Computed values

According to DFT-r2SCAN, P in R-3m (under an applied pressure of 4 GPa) has a calculated smallest direct gap of 1.908 eV. Measurements on P (black phosphorus (orthorhombic), Cmce) at ambient pressure find a band gap of 0.33 eV (4.4 K, scanning tunneling spectroscopy).
At the DFT-PBEsol level, NbPdGa in P63/mmc (remark: without LO-TO splitting) shows a top zone-centre optical mode of 234 cm^-1.
According to DFT-r2SCAN, ordered Sn0.2Si0.8C in R3m has a unit cell dimension a of 3.179 Å, a c of 39.16 Å, a density of 4.232 g/cm3 and an avg. NN distance r_NN of 1.897 Å.
At the DFT (LDA) level, Cs2AgCl7 in I4/mmm (remark: without LO-TO splitting) shows a top zone-centre optical mode of 361 cm^-1.
At the BEEF-vdW level, GaAl2BP4 in Pmm2 shows a volume per atom of 18.4 Å³/atom.
According to DFT-r2SCAN, Cs2SeI4 in I4/mmm ((001) biaxial strain, ε = -1.2%) has a lowest q = 0 optical phonon frequency ν_opt (minus sign if imaginary) of 14.37 cm^-1, a one-third of the trace of the high-frequency dielectric tensor of 3.655 and a long-wavelength index of refraction (isotropic average) of 1.912.
At the DFT-r2SCAN level, Mg2LiGaS4 in I-42m shows a hole effective mass (harmonic mean over directions) of 0.754 m_e.
At the DFT-HSE06 level, Al6PAs5 in C222 shows a calculated electronic band gap of 2.06 eV.